1. Ta₃SiGe₄ (P-43m, No. 215): PET-MAD-S 1.6 (machine-learned potential) shear modulus (Hill average) 2.01 GPa, Young's modulus (Hill average) 5.98 GPa, elastic constant C11 83.81 GPa, elastic constant C12 79.31 GPa, elastic constant C44 1.86 GPa
2. Mg₄SiGe₃N₈ (P1, No. 1): DFT-PBE density 3.811 g/cm³, mean distance to the nearest neighbour 1.887 Å, lattice constant a 5.511 Å, lattice constant b 5.535 Å, lattice constant c 6.509 Å, mean distance from the Mg site to its 4 nearest neighbours 2.091 Å
3. C (R-3m, No. 166), ε_[11-20] = -1%, uniaxial: rVV10 energy relative to the unstrained cell 2.873 meV/atom, uniaxial stress, positive in tension -10.21 GPa
4. CdMg2Sb2 (P-3m1): PW91 calculated band gap 0.00 eV
5. Al6Se5S (Cm): MACE-MPA-0+D3(BJ) (machine-learned potential) (remark: without LO-TO splitting) highest zone-center phonon 435 cm⁻¹
6. Sn (Pm-3m): DFT-PBEsol bulk modulus 54 GPa; vs measured: Sn (I41/amd): bulk modulus 53 GPa
7. ordered Sn₀.₂₅Si₀.₂₅Ge₀.₅ (C2/m, No. 12): GFN1-xTB (tight binding) volume 25.4 Å³ per atom
8. CrFeCoCd (F-43m): PET-OMat-S (machine-learned potential) formation energy 0.51 eV per atom
9. SnGeSSe (Pmn2₁, No. 31): DFT (LDA) volume 22.3 Å³ per atom
10. Sn5Ge11 (Pm), +0.8% biaxial strain in the (001) plane: PET-OMat-S (machine-learned potential) energy relative to the unstrained cell 1.181 meV/atom, mean in-plane stress, positive in tension 0.841 GPa
11. B2 LuAu (Pm-3m): DFT-PBEsol volume 21.1 Å³ per atom; vs measured: volume 21.35 Å³/atom (diffraction)
12. K3Mo2OBr10 (I4/mmm): DFT-PBEsol largest spin moment on one atom 1.225 μB
13. Cd3ZnTe2Se2 (Pm): HSE06@PBE calculated band gap 1.17 eV
14. In₄ScAlN₆ (P3m1, No. 156), 20 GPa: DFT-PBEsol (remark: without LO-TO splitting) highest zone-center phonon 835 cm⁻¹
15. spinel Si₃N₄: PET-OMAD-S (machine-learned potential) volume 8.3 Å³ per atom; vs measured: Si3N4 (P63/m): volume 10.42 Å³/atom (diffraction)
16. AlB₇N₈ (Cm, No. 8): PET-OMAD-S+D3(BJ) (machine-learned potential) volume 9.5 Å³ per atom
17. L10 AuCu (P4/mmm), +1% biaxial strain in the (001) plane: DFT-PBEsol density of states within about 0.2 eV of the Fermi level 0.302 states/eV per atom
18. BaC₂ (C2/c, No. 15): PET-OMAD-S (machine-learned potential) volume 22.7 Å³ per atom
19. ordered Ga₀.₅Al₀.₅As (Pmn2₁, No. 31): MACE-MPA-0+D3(BJ) (machine-learned potential) shear modulus (Hill average) 36.08 GPa, Young's modulus (Hill average) 94.37 GPa, Poisson's ratio (Hill average) 0.308, Vickers hardness (empirical estimate) 5.448 GPa, longitudinal speed of sound in a polycrystal 5.382 km/s, transverse speed of sound in a polycrystal 2.836 km/s
20. LiBiO3 (R-3): SevenNet-0 (machine-learned potential) (remark: without LO-TO splitting) highest zone-center phonon 524 cm⁻¹
21. W₂PtSi₃ (Cm, No. 8): PET-OMAD-S (machine-learned potential) shear modulus (Hill average) 72.61 GPa, Young's modulus (Hill average) 196.7 GPa, Poisson's ratio (Hill average) 0.354, longitudinal speed of sound in a polycrystal 5.018 km/s, transverse speed of sound in a polycrystal 2.384 km/s, elastic Debye temperature 331.1 K
22. HfVO4 (P-4m2): DFT-PBEsol formation energy -2.87 eV per atom
23. Bi3TiAl2O9 (P4/mmm): DFT-PBEsol formation energy -2.14 eV per atom
24. NaGaSi2O6 (C2/c), +2.25% uniaxial strain along [100]: PET-OMAD-S (machine-learned potential) energy relative to the unstrained cell 2.493 meV/atom, uniaxial stress, positive in tension 3.306 GPa
25. ordered Mg₀.₄Zn₀.₆O (I-4m2, No. 119), ε_[001] = +0.75%, uniaxial: DFT-PBEsol lattice constant a 3.227 Å, lattice constant c 22.82 Å, density 4.540 g/cm³, mean distance to the nearest neighbour 1.973 Å, shortest distance from Zn to its first shell of neighbours 1.976 Å, longest distance from Zn to its first shell of neighbours 1.980 Å
26. PbTiBr₆, 2D form: DFT-PBE electron affinity 5.08 eV
27. BaZrTe₃ (P6₃/mmc, No. 194): MACE-MPA-0 (machine-learned potential) (remark: without LO-TO splitting) highest zone-center phonon 184 cm⁻¹
28. Li₂CuF₄ (P2₁/c, No. 14): DFT-PBE (remark: doubtful) electron effective mass 6.00 electron masses
29. IrPt7Si8 (Pm), -3% biaxial strain in the (100) plane: DFT-r2SCAN longest distance from Pt to its first shell of neighbours 2.950 Å, strain normal to the (100) plane 2.957 %
30. fct PtFe: DFT-PBEsol (remark: not the ground state) density 15.65 g/cm³, mean distance to the nearest neighbour 2.642 Å, lattice constant a 2.701 Å, lattice constant c 3.651 Å, mean distance from the Fe site to its 12 nearest neighbours 2.662 Å; vs measured: a = 2.722, c = 3.7 Å; PtFe (tetraferroplatinum, P4/mmm): density 15.07 g/cm³
31. K₂TaNbSe₆ (P4/mmm, No. 123): r²SCAN+rVV10 density of states within about 0.2 eV of the Fermi level 0.355 states/eV per atom
32. Cs₂CuAlI₆ (Fm-3m, No. 225): DFT-PBE volume 38.2 Å³ per atom